DFT results

Compound	Symmetry	System	Functional	Remark	Result	experimental value
Zr4TeSe3	Pmm2, #25	-	SevenNet-0 (machine-learned potential)	-	K0 94 GPa	-
CuSn2S4 (copper tin sulfide)	I4_1/amd, #141	zinc atom occupying a copper lattice site, sublattice concentration 1/4	DFT-LDA	-	DOS within ~0.4 eV of EF 0.387 states/eV per atom	-
intermetallic Hf2In5	P4/mbm, #127	-	MACE-MPA-0 (machine-learned potential)	-	average volume per atom 23.7 Å³/atom	-
Ba2Pd6BAs	C2/m, #12	neutral palladium vacancy, relative to the pure elements, supercell of 30 atoms	r2SCAN meta-GGA	-	E_form 0.87 eV	-
Ca5VO6	C2/m	neutral O vacancy (site 2 of 2), 36-atom cell	r2SCAN meta-GGA	not the ground state	average nearest-neighbor outward relaxation at the defect site 0.034 Å; maximum host-atom displacement Δr_max 0.080 Å	-
intermetallic Mn4Fe2PtNi3	P4mm, #99	-	HISS	-	calculated E_gap 0.00 eV	-
V4InC2Sb	P-6m2, #187	tantalum atom occupying a vanadium lattice site (site 2 of 2), sublattice concentration 1/16	r2SCAN-L	doubtful: it includes the strain energy of another functional's geometry	ΔE_sub 0.01 eV	-
AlB2-type VB2	P6/mmm	Ta substituting for V, 1 in 8	r2SCAN meta-GGA	-	DOS within ~0.4 eV of EF 0.378 states/eV per atom	-
alpha2-trititanium aluminide	-	arsenic atom occupying a titanium lattice site, sublattice concentration 1/18	DFT-LDA	doubtful: it includes the strain energy of another functional's geometry	ΔE_sub -0.83 eV	-
(100)-oriented intermetallic WRuNi2 surface	I-4m2, #119	film thickness 3.7 Å	r2SCAN+rVV10	-	workfunction 4.93 eV	-
(001)-oriented CrAsSe surface	P2_13, #198	film thickness 6.0 Å	r2SCAN meta-GGA	-	conduction band minimum below the vacuum level 4.78 eV	-
Pd3PtGe2 (palladium platinum germanide)	C2/c, #15	antimony atom occupying a germanium lattice site, sublattice concentration 1/8	DFT (PBEsol)	-	lattice parameter a 7.593 Å; cell length b 12.69 Å; c lattice constant 5.449 Å; average bond length at the dopant site (9 nearest neighbors) 2.769 Å; change in cell volume per atom 1.246 %	-
ScAgGe (scandium silver germanide)	P-6m2, #187	-	DFT-LDA	-	DOS within ~0.4 eV of EF 0.382 states/eV per atom	-
Sn3Ge3Se2Te4	P1	neutral H interstitial, 24-atom cell, from the pure elements	r2SCAN+rVV10	-	E_form 1.16 eV	-
IrRhZnSi (iridium rhodium zinc silicide)	F-43m, #216	(110) face, film thickness 4.2 Å	HSEsol	doubtful	DOS within ~0.2 eV of EF 0.374 states/eV per atom	-
intermetallic PtCu6Zn	P4/mmm, #123	neutral platinum-on-copper antisite defect (site 1 of 2), relative to the pure elements, supercell of 32 atoms	r2SCAN meta-GGA	-	E_form -0.34 eV	-
intermetallic MnPd14Cu	P4/mmm, #123	zinc atom occupying a palladium lattice site (site 4 of 5), sublattice concentration 1/28	DFT (PBEsol)	-	DOS within ~0.4 eV of EF 1.260 states/eV per atom; spin polarization ratio near the Fermi energy 6.88 %; max. atomic spin moment ms 3.834 μB	-
MnRhAs (manganese rhodium arsenide)	P6_3mc, #186	-	MS1	-	net spin moment 1.19 μB/atom	-
distrontium cuprate (Sr2CuO3)	Immm, #71	-	r2SCAN meta-GGA	-	average volume per atom 14.5 Å³/atom	volume 14.54 Å³/atom (diffraction)
intermetallic MoPd9Ag2	P4/mmm, #123	indium atom occupying a silver lattice site, sublattice concentration 1/4	DFT (PBEsol)	-	DOS within ~0.4 eV of EF 0.934 states/eV per atom	-
Nb2Mo2S3Se5	Cm	P substituting for Se (site 1 of 5), 1 in 15	r2SCAN+rVV10	-	ΔE_sub 1.45 eV	-
Zr2TiNi4Ge4	Immm	-	r2SCAN meta-GGA	-	average distance between Ti and its 6 nearest neighbours 2.692 Å	-
NbMoSe4	C2/m	sheet, 2 layers	rVV10	-	energy of cleavage 0.51 J m-2	-
Rb2KMnF6	I4/m	-	r2SCAN meta-GGA	-	lattice parameter a 6.087 Å; c lattice constant 9.307 Å	-